First-principles data

- O29 Re4 Ta4 V2 (R32, rhombohedral): r²SCAN+rVV10 volume per atom 13.1 Å3/atom
- NaFePt2 (Pnma): r2SCAN meta-GGA volume per atom 16.9 Å3/atom
- Au1 Pd5 Sn2 (P4/mmm, tetragonal): r2SCAN meta-GGA volume per atom 16.4 Å3/atom
- pyrite-type CdSe₂: r²SCAN+rVV10 volume per atom 24.4 Å3/atom
- Ta4VSi3 (I4/mcm): DFT (PBEsol) volume per atom 14.9 Å3/atom
- Fe2 H10 Mg2 Mn1 (P1, triclinic): r2SCAN meta-GGA volume per atom 7.1 Å3/atom
- As1 Cu7 K40 O16 Se8 (P1, triclinic): HSEsol volume per atom 26.8 Å3/atom
- Dy1 Ru1 Si1 (Pnma, orthorhombic): r2SCAN meta-GGA volume per atom 17.7 Å3/atom
- Br5 Cu2 V1 (Cm, monoclinic): r2SCAN meta-GGA volume per atom 25.2 Å3/atom
- As8 O35 Sr1 V11 (P4, tetragonal): r²SCAN+U volume per atom 13.5 Å3/atom
- La6 Rh5 (Amm2, orthorhombic): r2SCAN meta-GGA volume per atom 25.9 Å3/atom
- Al2 Hf1 (Cmmm, orthorhombic): r2SCAN meta-GGA volume per atom 17.4 Å3/atom
- Cs7 Ge6 K1 O35 Te1 Ti6 Zr4 (P1, triclinic): r2SCAN meta-GGA volume per atom 17.6 Å3/atom
- K1 Nb1 Te2 (P6̄m2, hexagonal): r²SCAN+rVV10 volume per atom 27.8 Å3/atom
- B4 Mn2 W1 (Immm, orthorhombic): r2SCAN meta-GGA volume per atom 8.5 Å3/atom
- Al1 Li1 O4 Si1 (Pnma, orthorhombic): r2SCAN meta-GGA volume per atom 9.0 Å3/atom; vs observed: Al1 Li1 O4 Si1 (Pna21): volume = 11.54 Å³/atom (diffraction)
- O2 Pb1 (P3̄m1, trigonal): r2SCAN meta-GGA volume per atom 15.2 Å3/atom; vs observed: O2 Pb1 (P42/mnm): volume = 13.87 Å³/atom (diffraction)
- Cs1 N2 O2 Sc3 (P2₁/m, monoclinic): r²SCAN+rVV10 volume per atom 15.9 Å3/atom
- Co1 Ge2 Rh1 (Pmn2₁, orthorhombic): r2SCAN meta-GGA volume per atom 14.2 Å3/atom
- Ba(O2)2 (P63/mmc): r²SCAN+rVV10 volume per atom 14.3 Å3/atom
- Mg2Zn3As2Te2 (P-421m): r²SCAN+rVV10 volume per atom 25.3 Å3/atom
- Rb3 S32 Ta3 W13 (P6̄m2, hexagonal): r²SCAN+rVV10 volume per atom 23.8 Å3/atom
- Al7Ge9Te8 (R3m): optB86b-vdW volume per atom 28.5 Å3/atom
- Ni2 Se1 Ta1 Te1 (Pnma, orthorhombic): r²SCAN+rVV10 volume per atom 18.5 Å3/atom